monoclinic HgCu2GeTe2Se2 (C2, monoclinic) by r2SCAN+rVV10 -> average volume per atom 25 Å^3/atom
triclinic Ti2Pb4Sb2O13 (P1, triclinic) by r2SCAN+rVV10 -> mass density 8.10 g/cc, energy relative to competing phases -31 meV per atom, cohesive energy (E_coh) 5.18 eV atom⁻¹
orthorhombic CrCuO4 (Cmcm, orthorhombic) by r2SCAN+U -> maximum magnetic moment on an individual atom 0.72 Bohr magnetons, magnetization 0.00 T, energy change from FM to the most stable non-FM ordering -3 meV per magnetic atom
orthorhombic FeB4 by r²SCAN -> average volume per atom 7 Å^3/atom; vs experiment: volume = 7.28 Å³/atom (diffraction)
tetragonal ordered Cd0.5Zn0.5Te (I-42d, tetragonal) by r2SCAN+rVV10 -> E_form -0.5 eV atom⁻¹
Ba3SrI8 (Pm) by derived from diffusion Monte Carlo on cohesion (with LDA's fixed nodes) and from the RPA on formation and cohesion (on r2SCAN's orbitals) -> RPA underestimation of the cohesive energy 0.24 eV atom⁻¹
orthorhombic GaCoTb (Pnma, orthorhombic) by r²SCAN (remark: 4f moments left out) -> magnetic moment per atom 0.0 μB per atom
K2NaOBr (P4/mmm) by r²SCAN -> calculated direct band gap 1.73 eV
filled skutterudite Ru4LaP12 by r2SCAN+DMFT at 600 K with a fixed double counting -> percentage of magnetic-ion-derived states at the poorer edge of the DMFT gap Eg, reported as 0 if Eg is zero or set by a wide band 0.00 %
alpha-CsSb (P212121) by r²SCAN -> average volume per atom 48 Å^3/atom; vs experiment: volume = 46.16 Å³/atom (diffraction)
monoclinic KRbSiO3 (C2/m, monoclinic) by HSE -> calculated bandgap energy 5.8 eV
orthorhombic MoTiB2 (Pmc21, orthorhombic) by r²SCAN -> mass density 6.68 g/cc, energy relative to competing phases 7 meV per atom, cohesive energy (E_coh) 6.53 eV atom⁻¹, density of states at the Fermi level 0.16 per eV per atom
NaCaAsO4 (Cmcm) by AFQMC on cohesion (against r2SCAN) -> cohesive energy correction ΔE_coh from AFQMC -0.01 eV atom⁻¹
trigonal Mg3Se2S (P-3m1, trigonal) by r²SCAN -> bulk modulus 70 GPa
tetragonal ordered PbSe0.75S0.25 (P4/mmm, tetragonal) by r2SCAN+rVV10 -> E_form -0.7 eV atom⁻¹
cubic ZnPd7 (Fm-3m, cubic) by revTPSS -> magnetic moment per atom 0.0 μB per atom
orthorhombic RhMn3 (Cmcm, orthorhombic) by r²SCAN -> average volume per atom 14 Å^3/atom
(011)-oriented orthorhombic Ti3SbN surface (Imma, orthorhombic) by r²SCAN -> workfunction 4.2 eV
monoclinic Mn5C2 (C2/c, monoclinic) by PBEsol+DMFT at 600 K with a fixed double counting -> percentage of magnetic-ion-derived states at the poorer edge of the DMFT gap Eg, reported as 0 if Eg is zero or set by a wide band 0.00 %
monoclinic Rb2TeSe4 (C2/m, monoclinic) by r2SCAN+rVV10 -> average volume per atom 32 Å^3/atom
BaB2Se6 (Cmce) by derived from the Wannier-Mott model (on r2SCAN's masses and permittivity) and from G0W0 from r2SCAN -> ratio of the binding energy Eb of the lowest singlet exciton to the smallest direct G0W0 quasiparticle gap 3.55 %
cubic Y6LiS8 (Fm-3m, cubic) by r²SCAN -> average volume per atom 22 Å^3/atom
tetragonal Al4CdAs4S (I-4, tetragonal) by r²SCAN -> bulk modulus 70 GPa
tetragonal SnNi5As (P4/mmm, tetragonal) by r²SCAN -> average volume per atom 13 Å^3/atom
monoclinic HgSH (P21/c, monoclinic) by r2SCAN+D4 -> calculated bandgap energy 2.1 eV
Sb (I-43m) by the RPA on formation and cohesion (on r2SCAN's orbitals) -> E_coh (RPA) 2.43 eV atom⁻¹, RPA formation energy 0.30 eV atom⁻¹; vs experiment: Sb (R-3m): cohesive energy = 62.7 kcal/mol; Sb (amorphous, IV, explosive): formation enthalpy = 2.54 kcal/mol (298 K, relative to crystalline Sb III)
SnV2C MAX phase by r2SCAN+DMFT at 600 K with a fixed double counting, paramagnetic -> calculated paramagnetic-phase band gap from dynamical mean-field theory 0.0 eV, mass enhancement m*/m from DFT+DMFT 1.20, largest equal-time local moment along one axis in DMFT 1.79 Bohr magnetons, largest long-lived local moment along one axis in paramagnetic DMFT 0.20 Bohr magnetons
rhombohedral WHfLi2O6 (R3, rhombohedral) by the RPA on the volume (on r2SCAN's orbitals) -> RPA equilibrium volume 10.53 Å^3/atom
(110)-oriented orthorhombic Ir3Fe5 surface (Cmmm, orthorhombic) by r²SCAN -> E_surf 2.7 J m⁻²
Sr2ScF7 (P21/c) by diffusion Monte Carlo on cohesion (with LDA's fixed nodes) -> DMC cohesive energy 5.577 eV atom⁻¹
Mn5Co6Al (Cmmm), (010) surface by r²SCAN -> E_surf 2.4 J m⁻²
orthorhombic Sn6CuLa2 (Amm2, orthorhombic) by r²SCAN -> E_form -0.5 eV atom⁻¹